SrTiN2 (space group P4/nmm), (100) surface, 13.5 Å slab by DFT (PBEsol) => electron affinity 2.38 eV
BaIrSbO6 (space group P312), neutral Sb self-interstitial, 27-site supercell, all Δμ = 0 relative to the elemental phases by mBEEF (remark: doubtful: it includes the strain energy of another functional's geometry) => defect formation energy -1.78 eV
Cd6Te5Se (space group Cm) by r2SCAN meta-GGA => density 5.635 g/cm³, mean distance to the nearest neighbour 2.779 Å, lattice constant a 16.99 Å, lattice constant b 4.588 Å, lattice constant c 10.92 Å, β of the conventional cell 105.6 °
BaAu3Ge (space group C2/m), As-for-Ge substitution, 1 out of 6 by DFT (PBEsol) => density of states within about 0.4 eV of the Fermi level 0.380 states/eV per atom
Fr3Cu3As2 (space group R-3m), Sb-for-As substitution, 1 out of 8 by HSE06 hybrid DFT => substitution energy 0.19 eV
CsUZrTe5 (space group Pmma) by DFT (PBEsol) => lattice constant a 6.196 Å, lattice constant b 8.295 Å, lattice constant c 10.30 Å; vs experiment: a = 6.31, b = 8.23, c = 10.54 Å (153 K, diffraction, on the paper's own axes)
RhNiP (space group P-62m), (10-10) surface, 20.4 Å slab by vdW-DF3-opt1 (remark: doubtful: it includes the strain energy of another functional's geometry) => surface energy 1.85 J/m2
ScNi2Sb (space group Fm-3m), (110) surface, 4.4 Å film by DFT-LDA => surface energy 1.41 J/m2
Ca3Hg2As3P (space group Cm) by DFT (PBEsol) => energy of formation -0.73 eV/atom
Nb7Mo (space group P4/mmm), neutral Nb monovacancy (site 1 of 4), supercell size: 32 atoms by HSE06 hybrid DFT => density of states within about 0.4 eV of the Fermi level 1.001 states/eV per atom
RbNaPtAs2 (space group Cmcm), Si-for-As substitution, 1 out of 16 by r2SCAN meta-GGA => lattice constant a 6.683 Å, lattice constant b 12.90 Å, lattice constant c 5.898 Å, mean distance from the doped site to its 3 nearest neighbours 2.389 Å, change in volume per atom -1.878 %
RbNbS3 (space group Cm), Bi-for-S substitution (site 3 of 4), 1 out of 18 by DFT-LDA => net spin moment of the cell 1 μB, largest spin moment on one atom 0.506 μB